DFT results

Crystal & Space group & Case & experiment & Theory & Remark & Result \\
\hline
SrCaTi$_2$SnO$_8$ & Cm & - & - & DFT (LDA) & doubtful: it includes the strain energy of another functional's geometry & ΔE$_f$ -3.15 eV/atom \\
fluorite-type NiSi$_2$ & - & - & - & DFT-HSE06 & without LO-TO splitting & top zone-centre optical mode 337 cm⁻¹ \\
Li$_2$CdSnSe$_2$Te$_2$ & C2 & fixed Li$_2$CdGeSe$_2$Te$_2$ cell & - & DFT-r2SCAN & - & wavenumber of the lowest-lying optical phonon at the Brillouin zone centre (negative if imaginary) 42.82 cm⁻¹; mean clamped-ion dielectric constant 6.522; direction-averaged n(0) 2.554 \\
Ta$_3$NbW$_2$ & P4/mmm & - & - & PET-OMat-S (machine-learned potential) & - & V/N 17.5 Å³ per atom \\
WC-type MoP & - & under +4.5% shear between [0001] and [11$\bar{2}$0] & unstrained MoP (P-6m2): highest zone-centre phonon 409 cm⁻¹ (single crystal, Raman at room temperature) & PET-MAD-S 1.6 (machine-learned potential) & without LO-TO splitting & top zone-centre optical mode 400 cm⁻¹ \\
MgAl$_2$O$_4$ spinel & - & +2.4% [111] uniaxial strain, lateral dimensions fixed & unstrained MgAl2O4 (cubic spinel, Fd-3m): highest zone-centre phonon 768 cm⁻¹ (single crystal, confocal Raman) & DFT-r2SCAN & without LO-TO splitting & top zone-centre optical mode 750 cm⁻¹ \\
Eu2PdPtGe6 & Amm2 & - & - & PET-OMat-S (machine-learned potential) & - & V/N 20.6 Å³ per atom \\
ZrAgZn$_2$ & F$\bar{4}$3m & - & - & DFT-PBEsol & - & average DOS within approximately ±0.2 eV of the Fermi level 0.369 states/eV per atom; mean Fermi speed 6.288 10⁵ m/s; modulus of rigidity (Hill average) 29.32 GPa; VRH-averaged elastic modulus E 81.29 GPa; elastic stiffness coefficient c$_{11}$ 137.0 GPa; elastic stiffness coefficient c$_{12}$ 110.1 GPa \\
BaSiO$_3$ & R$\bar{3}$m & biaxial ε$_∥$ = +2.4%, (11$\bar{2}$0) plane & - & DFT-PBEsol & - & V/N 12.1 Å³ per atom \\
Ca$_3$Al$_2$Te$_6$ & R3 & - & - & DFT (LDA) & - & V/N 35.1 Å³ per atom \\
Hf$_3$ZnAl$_3$Si$_2$ & P$\bar{6}$2m & - & - & PET-OMat-S (machine-learned potential) & - & ΔE$_f$ -0.45 eV/atom \\
In$_2$Al$_2$P$_3$Sb & R3m & +2% (11$\bar{2}$0) biaxial strain, out-of-plane dimension fixed & - & DFT-PBEsol & - & elastic strain energy 9.513 meV/atom; mean in-plane normal stress in the tension-positive convention 2.932 GPa \\